1. monoclinic MgHf2Ni9 (space group C2/m, No. 12), cobalt at the nickel position (site 2 of 3), 1 out of 27: PBEsol a 8.247 angstrom, cell length b 4.761 angstrom, lattice parameter c 8.238 angstrom, average bond length at the dopant site (6 nearest neighbors) 2.402 angstrom, relative change in volume per atom 0.058 %
2. monoclinic Li3TaO4 (space group C2/m, No. 12): HSE06 computed electronic band gap 4.06 eV [expt.: Li3TaO4 (alloy, Fm-3m): band gap 4.65 eV]
3. K2TlBr3 (space group Immm): LAK computed electronic band gap 4.17 eV
4. ZrTiN2 (space group P4mm): OFR2 near-Fermi-level density of states (DOS, window half-width ≈ 0.4 eV) 0.405 states/eV per atom
5. hexagonal YAlCO (space group P6_3mc, No. 186), silicon at the carbon position, 1 out of 8: evGW0@r2SCAN computed largest eigenvalue gap in the neighborhood of the Fermi level 1.667 eV, computed E_gap (HOMO-LUMO) 1.667 eV
6. cubic Ni6Zn2C (space group Fm-3m, No. 225): PET-OMat-S (machine-learned potential) V/N 10.8 Å3/atom
7. tetragonal NiAgCu5 (space group I4mm, No. 107), neutral copper vacancy (site 4 of 5), 35 atoms per supercell: HSE06 near-Fermi-level density of states (DOS, window half-width ≈ 0.4 eV) 0.298 states/eV per atom
8. CaEuGeAs2 (space group Cm): MACE-MPA-0 (machine-learned potential) V/N 25.2 Å3/atom